Simulation summary

HSE12s predicts that monoclinic NbPt₂Pd₆ in C2/m has a density of electronic states g(E) within roughly 0.2 eV on either side of the Fermi level of 0.527 states/eV per atom.
DSH gives the point defect Ru_Zr in scheelite-type zirconium orthosilicate (1 in 4) (remark: doubtful) a theoretical width of the largest electronic gap close to E_F of 3.798 eV. In experiments on undoped ZrSiO4 (amorphous), the band gap is 6.0 eV.
r²SCAN gives the (001) face of cubic stannic oxide in Fd-3m (11.2 Å film) a theoretical electronic band gap of 1.60 eV. In the lab, bulk SnO2 (phase not stated) shows a band gap of 3.6 eV (macroscopic bulk).
PBEsol predicts that Bi substituting for Se in Cu3SbSe4 in P-43m (1 in 16) has a density of electronic states g(E) within roughly 0.4 eV on either side of the Fermi level of 0.442 states/eV per atom.
HSE06 gives the (100) face of monoclinic Sc₅GeTe₅ in C2/m (18.1 Å film) a work function Φ of 3.85 eV.
r²SCAN+SOC gives the (100) face of orthorhombic TiTaMo₄ in Cmmm (8.9 Å film) (remark: doubtful: it includes the strain energy of another functional's geometry) a surface energy per unit area of 2.83 J/m².
r²SCAN gives Ni3AgCu2Sn2 in Pm a density of electronic states g(E) within roughly 0.4 eV on either side of the Fermi level of 0.494 states/eV per atom.
vdW-DF gives the (11-20) face of trigonal YGaN₂ in P3m1 (5.3 Å film) an E_vac − E_CBM of 2.49 eV.
optB88-vdW gives the point defect Cu_Pd⁰ in tetragonal TaPd₂Cu in I4/mmm (32-atom cell, from the pure elements) (remark: doubtful: it includes the strain energy of another functional's geometry) a formation energy E_f of 1.15 eV.
HSE06 gives the (110) face of tetragonal Hf₄CuZn₃ in P4/mmm (4.6 Å film) (remark: doubtful: it includes the strain energy of another functional's geometry) a surface energy per unit area of 1.89 J/m².
r²SCAN gives the (010) face of monoclinic NbVC in C2/m (7.5 Å film) a surface energy per unit area of 3.09 J/m².
r²SCAN predicts that substitutional vanadium on the Cr site in monoclinic cobalt(II) chromate in C2/c (1 in 6) (remark: doubtful: the cells may be in different spin or electronic states, so their differences needn't come from the stated change) has a theoretical energy gap between occupied and unoccupied states of 0.000 eV.
HSE06 gives a neutral Au vacancy in Y3AuAl3Si2 in P31m (54-atom cell, from the pure elements) (remark: doubtful: it includes the strain energy of another functional's geometry) a formation energy E_f of 1.18 eV.
rSCAN predicts that A15 trivanadium silicide in Pm-3n has a density of electronic states g(E) within roughly 0.4 eV on either side of the Fermi level of 1.200 states/eV per atom.
r²SCAN predicts that the point defect V_In⁰ (site 2 of 5) in trigonal In₅AlAs₄Sb₂ in P3m1 (36-atom cell) (remark: doubtful: the moment doesn't fit the electron count, so bands are partly filled on this k-mesh) has a total spin moment per cell of 1.883 Bohr magnetons and a highest spin moment of any atom of 0.272 Bohr magnetons.
HSE06 gives the (100) surface of AcZnAsO in P4/nmm (6.2 Å film) an ionisation energy of 3.76 eV.
LDA gives the point defect Br_I (site 3 of 3) in monoclinic LuSbI₆ in C2 (1 in 24) (remark: doubtful: it includes the strain energy of another functional's geometry) a ΔE_sub of -0.40 eV.
HSE06 gives the point defect Hᵢ⁰ in rhombohedral CdCrF₆ in R-3 (32-atom cell) a theoretical energy gap between occupied and unoccupied states of 0.083 eV, a total spin moment per cell of 9 Bohr magnetons and a highest spin moment of any atom of 2.170 Bohr magnetons.
PET-OMat-S (machine-learned potential) predicts that rhombohedral YNiCuZn in R3m has a cell volume per atom of 17.1 Å3/atom.
PBEsol+DMFT predicts that Fe substituting for Sn in Au5Sn in R32 (1 in 4) has a largest local d moment surviving at long times in the paramagnet of 2.843 Bohr magnetons and a maximum instantaneous local moment of a d shell of 2.915 Bohr magnetons.
HSEsol predicts that orthorhombic AIS has a theoretical electronic band gap of 1.56 eV. In the lab, it shows a band gap of 1.98 eV (300 K, polarized electroreflectance).
r²SCAN predicts that the point defect Sn_In (site 3 of 3) in orthorhombic La₃In₅ in Cmcm (1 in 20) has a density of electronic states g(E) within roughly 0.4 eV on either side of the Fermi level of 0.651 states/eV per atom.
r²SCAN+rVV10 predicts that the point defect Re_Zn in ilmenite-type zinc metatitanate in R-3 (1 in 8) has a total spin moment per cell of 1 Bohr magnetons and a highest spin moment of any atom of 1.036 Bohr magnetons.
HSE06 gives the point defect Pb_Si in K2NiF4-type C2S (1 in 5) a theoretical width of the largest electronic gap close to E_F of 4.984 eV and a theoretical energy gap between occupied and unoccupied states of 4.984 eV.